## orthorhombic Ca3GeS [Pnma]
MACE-MPA-0 (machine-learned potential) results
heat of formation: -1.13 eV per atom

## GaAl2N2As [Imm2]
DFT-LDA results
heat of formation: -0.89 eV per atom

## sillimanite (Al2SiO5)
GGA-PBEsol results
heat of formation: -3.01 eV per atom
experimental value: formation enthalpy = -2585.8 kJ/mol (sillimanite, 298.15 K)

## orthorhombic HfZr3CN3 [Amm2]
PET-OMat-S (machine-learned potential) results
heat of formation: -1.63 eV per atom

## ilmenite-type lithium niobate
r²SCAN results
heat of formation: -2.83 eV per atom
experimental value: LiNbO3 (rhombohedral, R3c): formation enthalpy = -1342 kJ/mol (powder, 298 K, oxide melt solution calorimetry with thermochemical cycle)

## rhombohedral CdSnF4 [R-3m]
rev-vdW-DF2 results
heat of formation: -2.29 eV per atom

## rhombohedral barium iodide [R-3m]
r2SCAN+rVV10 results
heat of formation: -2.27 eV per atom
experimental value: BaI2 (Pnma): formation enthalpy = -602 kJ/mol (298 K)

## tetragonal Be12Ti [I4/mmm]
PET-OMat-S (machine-learned potential) results
heat of formation: -0.18 eV per atom

## rhombohedral NiAl5 [R-3c]
MACE-MPA-0 (machine-learned potential) results
heat of formation: -0.10 eV per atom

## tetragonal SnGeSe2 [P4mm]
GGA-PBE results
remark: doubtful: it includes the strain energy of another functional's geometry
heat of formation: -0.14 eV per atom

## trigonal Sn2Ge3Si3 [P3m1]
DFT-LDA results
heat of formation: 0.10 eV per atom

## Hf2VNiSi4 [Pm]
DFT-LDA results
remark: doubtful: it includes the strain energy of another functional's geometry
heat of formation: -0.47 eV per atom

## orthorhombic aluminium vanadate [Cmmm]
AM05 results
remark: doubtful: it includes the strain energy of another functional's geometry
heat of formation: -2.67 eV per atom

## trigonal Ni2AuIn2 [P3m1]
GGA-PBEsol results
heat of formation: -0.17 eV per atom

## tetragonal CsK2MnF7 [P4/mbm]
PBE+U results
heat of formation: -2.91 eV per atom

## tetragonal CoCu2Sn [P4mm]
r²SCAN results
remark: doubtful: it includes the strain energy of another functional's geometry
heat of formation: 0.23 eV per atom

## β-indium(III) selenide
DFT-LDA results
heat of formation: -0.50 eV per atom
experimental value: In2Se3 (phase not stated): formation enthalpy = -345.6 kJ/mol (298 K)

## trigonal Ga6PAs5 [P3m1]
PW91 results
remark: doubtful: it includes the strain energy of another functional's geometry
heat of formation: -0.35 eV per atom

## monoclinic KMnV2O7 [P2/c]
PBE+U results
heat of formation: -2.28 eV per atom

## C15 CaAl2 [Fd-3m]
MACE-MPA-0 (machine-learned potential) results
heat of formation: -0.34 eV per atom
experimental value: formation enthalpy = -100 kJ/mol

## PbSrHf2O6 [Fm-3m]
GGA-PBE results
remark: doubtful: it includes the strain energy of another functional's geometry
heat of formation: -2.97 eV per atom

## monoclinic SRO [C2/m]
TPSS results
remark: doubtful: it includes the strain energy of another functional's geometry
heat of formation: -1.81 eV per atom

## CdZnGa4O8 [C2/m]
PBE+D3(BJ) results
remark: doubtful: it includes the strain energy of another functional's geometry
heat of formation: -1.65 eV per atom

## cubic tin nitride [I-43d]
GGA-PBE results
remark: doubtful: it includes the strain energy of another functional's geometry
heat of formation: 0.37 eV per atom